DFT results

DFT-PBE run on AgTiGe, (10-10)-cut slab, approximately 12 Å thick, indexed in the unit cell of the ordered structure finished: net magnetic moment μ = 0.1 μB per atom
DFT-r2SCAN run on ordered AlP0.2As0.8 [R3m] finished: theoretical band gap = 1.8 eV
DFT-PBE run on Ni5AuZn6 [Pmmm], Pd replacing Ni (Pd_{Ni}) (next to 4 Ni and 8 Zn), substituted fraction x = 1/10 finished: average DOS within approximately ±0.4 eV of the Fermi level = 0.341 states/eV per atom
optB86b-vdW run on cubic indium phosphide (1 1 0) surface [F-43m], 16.8-Å-thick slab finished: theoretical band gap = 0.8 eV; vs experimental value: bulk InP (cubic (-43m), F-43m): band gap = 1.35 eV
DFT-PBEsol run on Ruddlesden-Popper barium orthoplumbate (0 0 1) surface, 13.3-Å-thick slab finished: electron affinity (EA) = 2.5 eV
r2SCAN+D3(BJ) run on bismuth telluroiodide [P3m1] finished: length of lattice vector a = 4.364 angstrom, unit-cell parameter c = 7.021 angstrom, ρ_calc = 6.647 g/cm^3, average nearest-neighbour interatomic distance = 3.119 angstrom, mean interlayer spacing ⟨d⟩ = 7.021 angstrom; vs experimental value: a = 4.339 Å, density = 6.91 g/cm³
DFT-PBE run on GaAlO3 [Cm], N substituting for O (next to 3 Ga), 8.33% N finished: net μ_spin per cell = 1 μB, maximum local spin moment = 0.557 μB
DFT (LDA) run on Nb2Cd3Sb4 [P-43m] finished: average DOS within approximately ±0.4 eV of the Fermi level = 0.712 states/eV per atom
SCAN run on SnGe2SiO8 [Imm2], B replacing Ge (B_{Ge}) (site 2 of 2), with 25% boron finished: maximum local spin moment = 0.637 μB
revTPSS run on In3GaP3Sb [Pm], neutral In interstitial (In_{i}), calculated in a cell of 32 atoms (remark: doubtful) finished: net μ_spin per cell = 0.330 μB, maximum local spin moment = 0.036 μB
rev-vdW-DF2 run on α-SnSe [Pnma], sheet, 3 layers finished: theoretical direct gap Eg,dir = 0.940 eV; vs experimental value: bulk SnSe (orthorhombic (GeS-type, Pnma)): smallest direct gap = 1.07 eV (single crystal, 20 K, photoreflectance)
DFT (LDA) run on white tin (tin), (1 1 0) slab, 10.3-Å-thick slab (remark: doubtful) finished: average DOS within approximately ±0.2 eV of the Fermi level = 0.621 states/eV per atom